Computed values

r2SCAN+U gives Na3SrCrW2ReO12 (space group P1) a volume of 11 Å³ per atom.

r2SCAN gives Ti2B2N (space group R-3m) a volume of 9 Å³ per atom.

r2SCAN gives Cs2SnI4Cl2 (space group C2/m) a volume of 42 Å³ per atom.

r2SCAN+rVV10 gives Mg2Ga2PN5 (space group Cc) a volume of 11 Å³ per atom.

r2SCAN+rVV10 predicts that V3PdSb3 (space group P63/mmc) has a volume of 19 Å³ per atom.

r2SCAN predicts that CrAgGe2 (space group Pbcm) has a volume of 18 Å³ per atom.

r2SCAN gives Mg3N2 (space group Ia-3) a volume of 12 Å³ per atom.

r2SCAN gives TiCrGe (space group I4/mmm) a volume of 15 Å³ per atom.

r2SCAN gives Y2TaO5 (space group C2/m) a volume of 14 Å³ per atom.

PBEsol gives Ti5Co2AlC5 (space group P4/mmm) a volume of 10 Å³ per atom.

r2SCAN gives Ti5Mn4 (space group R-3) a volume of 15 Å³ per atom.

HSE06 gives HfTi2O5 (space group Cmcm) a volume of 13 Å³ per atom.

HSE06 gives MnO (space group Pca21) a volume of 14 Å³ per atom. Experimentally, MnO (Fm-3m) has a volume of 10.97 Å³/atom (diffraction).

r2SCAN predicts that BaRh2SiS6 (space group C2/m) has a volume of 22 Å³ per atom.

r2SCAN+rVV10 gives Pd5As3 (space group P4/ncc) a volume of 16 Å³ per atom.

r2SCAN predicts that ZrMoGa3 (space group Cmme) has a volume of 17 Å³ per atom.

r2SCAN gives RbNaCoMnSe3 (space group P-1) a volume of 27 Å³ per atom.

r2SCAN predicts that Ti2Nb3C (space group P21/m) (spin polarization neglected) has a volume of 16 Å³ per atom.

r2SCAN+U+rVV10 gives CrSi2O5 (space group C2/m) a volume of 15 Å³ per atom.

r2SCAN+rVV10 gives CuCF6 (space group P21) a volume of 12 Å³ per atom.

r2SCAN+rVV10 predicts that Au4Bi2S (space group Pm) has a volume of 23 Å³ per atom.

r2SCAN gives GeSi2N4 (space group P-3) a volume of 11 Å³ per atom.

r2SCAN+rVV10 gives CuMgCrTe3 (space group P-31m) a volume of 25 Å³ per atom.

r2SCAN gives SrO2 (space group C2) a volume of 15 Å³ per atom. As measured, SrO2 (I4/mmm) has a volume of 13.76 Å³/atom (diffraction).